Calculated properties

Co3CuAl2 (space group P4mm), +3% biaxial strain in the (001) plane | optB88-vdW | atomic volume 11.9 A^3/atom
SnV2 (space group I4/mmm) | DFT (r2SCAN) | atomic volume 15.7 A^3/atom
RuPbTeO6 (space group P312), -2% biaxial strain parallel to (0001) | HISS | atomic volume 13.8 A^3/atom
GaCu4Hf (space group F-43m) | PBEsol+SOC | atomic volume 13.4 A^3/atom
rock-salt CaO (space group Fm-3m), +1% biaxial strain in the (110) plane | DFT (LDA) | atomic volume 13.3 A^3/atom; vs expt.: unstrained CaO (Fm-3m): volume 13.94 Å³/atom (298 K, diffraction)
SnHfSe2Te2 (space group C2/m), -1% biaxial strain parallel to (100) | r2SCAN+D3(BJ) (remark: doubtful: it relaxed to a cell whose proportions differ from the given one's by over 8%) | atomic volume 29.5 A^3/atom
RhTa (space group P4/mmm) | SG4 | atomic volume 15.4 A^3/atom
Ag2ScInBr6 (space group R3) | optPBE-vdW | atomic volume 30.9 A^3/atom